Formula; Symmetry; Case; measured; Theory; Remark; Result
Bi2Te3; R-3m; -; band gap 0.13 eV (298 K); DFT (LDA); -; calculated band gap 0.2 eV
ordered Hf0.75Ti0.25N; I4/mmm; neutral missing hafnium atom (v_Hf) (site 1 of 2), calculated in a cell of 32 atoms; -; SCAN; -; density of states within about 0.4 eV of the Fermi level 0.304 states/eV per atom
Cs2GeCl6(111); Fm-3m; 5.9 Å thin film; -; DFT-HSE06; -; electron affinity 3.7 eV
BiSbSe2Te; R3m; sheet, 1 layer; -; optB88-vdW; -; electron affinity 4.8 eV
Fe3Ge; Pm-3m; (111) surface, 4.1 Å film; -; DFT (LDA); doubtful: it includes the strain energy of another functional's geometry; surface energy 2.1 J/m²
TaMoCuAl5; P4/mmm; Ge substituting for Al (next to 6 Al, 2 Cu, 2 Mo and 2 Ta), 1 in 20; -; PET-OMAD-S (machine-learned potential); -; substitution energy 0.1 eV
ordered BiSbSe0.5Te2.5; P2/m; ultrathin sheet, 1-layer-thick film; -; DFT-HSE06; -; calculated band gap 1.1 eV
Ge3N4; I-43d; Ga substituting for Ge, 1 in 12; -; DFT-PBEsol; -; substitution energy 0.6 eV
rock-salt PbTe; Fm-3m; -; bulk modulus 38.9 GPa (6-coordinated); DFT-r2SCAN; -; bulk modulus 43 GPa
ordered AlP0.6As0.4; -; slab cut parallel to the (100) plane, slab thickness ca. 8 Å, Miller indices {110} in the underlying cubic lattice, N substitution at the outermost As positions; -; DFT-HSE06; -; ionization energy 5.7 eV
rutile VO2; P42/mnm; (100) surface, 6.9 Å film; -; DFT (LDA); -; "density of states within about 0.2 eV of the Fermi level 0.491 states/eV per atom; spin polarisation near the Fermi level 63.71 %; largest spin moment on one atom 1.364 μB"
MnCoNi6; P4/mmm; neutral nickel on the manganese site (Ni_Mn), pure-element reservoirs, 32-atom supercell; -; DFT-r2SCAN; doubtful: it includes the strain energy of another functional's geometry; formation energy 1.0 eV
alpha-cristobalite SiO2; -; -; SiO2 (phase not stated): band gap 9.0 eV (indirect); HSE06@PBE; -; calculated band gap 7.4 eV
Mg7Ge7C2N12; R-3; far pair; -; DFT-PBEsol; -; "net spin moment of the cell 2 μB; largest spin moment on one atom 0.258 μB; interaction energy of the pair (negative for attraction) -0.175 eV"
hexagonal CdS(10-10); -; 14.6 Å thin film; bulk CdS (wurtzite, P63mc): band gap 2.45 eV; HSE06@PBE; -; calculated smallest direct gap 2.213 eV
ordered Ge0.5Si0.5O2(100); P-42_1m; 8.6 Å thin film; -; rigid-ion Morse (force field); -; surface energy 1.9 J/m²
Rb2CdI4; I4/mmm; -; -; DFT-PBEsol; -; hole mass (harmonic mean over directions) 1.384 m_e
SnSi2CGe2; P3m1; neutral tin on the germanium site (Sn_Ge) (next to 4 Si), pure-element reservoirs, 24-atom supercell; -; optB86b-vdW; doubtful: it includes the strain energy of another functional's geometry; formation energy 1.0 eV
Nb3Al8; C2/m; -; -; DFT-PBE; -; density of states within about 0.4 eV of the Fermi level 0.427 states/eV per atom
orthorhombic ZnGeN2(100); Pna2_1; 13.6 Å thin film; -; PBE0@PBE; -; ionization energy 6.8 eV
ordered In0.5Ga0.5Se0.5Te0.5; R3m; -; -; PBE+D3; doubtful; "shear modulus (Hill average) 14.82 GPa; Young's modulus (Hill average) 37.10 GPa; elastic constant C11 61.16 GPa; elastic constant C12 17.87 GPa; elastic constant C13 10.79 GPa; elastic constant C33 33.97 GPa"
HfSiC2; -; slab cut parallel to the (11-20) plane, around 10 Å in thickness, indices relative to the ordered structure's axes, outermost Hf exchanged for V; -; DFT-r2SCAN; -; largest spin moment on one atom 0.649 μB
fcc Ag; -; -; longitudinal speed of sound 3.65 km/s (polycrystal, 295 K), transverse speed of sound 1.61 km/s (isotropic), Debye temperature 220 K (fcc); EAM (force field); -; "longitudinal speed of sound in a polycrystal 3.705 km/s; transverse speed of sound in a polycrystal 1.683 km/s; elastic Debye temperature 219.3 K"
Al5InP3As3; Cm; silicon dopant on an arsenic site (Si_As) (site 2 of 2), Si doping level: 11.1%; -; DFT-HSE06; -; "calculated widest gap near the Fermi level 1.271 eV; calculated gap between filled and empty levels 0.000 eV"